DFT results

crystal	space group	case	functional	calculated band-gap energy [eV]	measured
Cs2LiAsI6	P4/mmm	biaxially strained by +2% in the (001) plane	GGA-PBEsol	0.00	-
AlB2N3	C2/m	-	HSE06@PBE	4.44	-
RbSr3AsSe2	P4/mmm	biaxially strained by -3% in the (001) plane	GGA-PBEsol	0.00	-
Ru2Rh	C2/c	uniaxially strained by -1.2% along [001]	r²SCAN	0.00	-
TiW2NbO8	Pmmm	uniaxially strained by +3% along [010], zero transverse strain	GGA-PBE	0.00	-
GaN	-	sheared by +5.4% between the [0001] and [11-20] axes	LDA	1.57	unstrained GaN (P63mc): band gap 3.5 eV (bulk)
rock-salt ZrN	Fm-3m	-	revPBE+SOC	0.00	band gap 0 eV (a metal, no gap)
M'-type YTaO4	-	biaxially strained by +1.5% in the (100) plane	HSE06@PBE	5.95	YTaO4 (P2/c): optical gap 5.1 eV (at an unstated temperature, from absorption and luminescence, on a powder)